First-principles data

According to PBE+D3(BJ), monoclinic Li2TeO3 (lithium tellurite) [C2/c] (-3.6% biaxial strain in the (001) plane) has a volume of 12 Å³/atom. As measured, unstrained Li2TeO3 (C2/m) has a volume of 27.53 Å³/atom (diffraction).
At the rev-vdW-DF2 level, orthorhombic SnO (stannous oxide) [Pmn2_1] shows a volume of 19 Å³/atom. When SnO (P4/nmm) is measured, the volume is 18.13 Å³/atom (296 K, diffraction).
According to rigid-ion Morse (force field), rhombohedral AlFe3O6 [R3] (-0.8% uniaxial strain along [0001]) has a volume of 9 Å³/atom.
According to SevenNet-0 (machine-learned potential), monoclinic SnGeSi2O8 [P2/m] has a volume of 10 Å³/atom.
At the rev-vdW-DF2 level, MoTaTe4 [P-3m1] shows a volume of 26 Å³/atom.
At the optB88-vdW level, Li2RhGa [F-43m] shows a volume of 14 Å³/atom. In the lab, it shows a volume of 13.72 Å³/atom (diffraction).
At the SevenNet-l3i5 (machine-learned potential) level, monoclinic Ni3Fe2Mn [P2/m] (-2.25% biaxial strain in the (001) plane) shows a volume of 11 Å³/atom.
At the DFT-PBEsol level, half-Heusler TiNiSb shows a volume of 17 Å³/atom. When TiNiSb (F-43m) is measured, the volume is 16.87 Å³/atom (diffraction).
According to PET-MAD-S 1.6 (machine-learned potential), tetragonal TaHf4N5 [I4/mmm] has a volume of 11 Å³/atom.
According to MACE-MPA-0 (machine-learned potential), trigonal MgSiN2 (magnesium silicon nitride) [P3m1] has a volume of 11 Å³/atom.
At the DFT-PBE level, wurtzite InP [P63mc] shows a volume of 26 Å³/atom. In the lab, InP (F-43m) shows a volume of 25.41 Å³/atom (diffraction).
According to GFN1-xTB (tight binding), In3Ga3Al2As8 [P3m1] has a volume of 24 Å³/atom.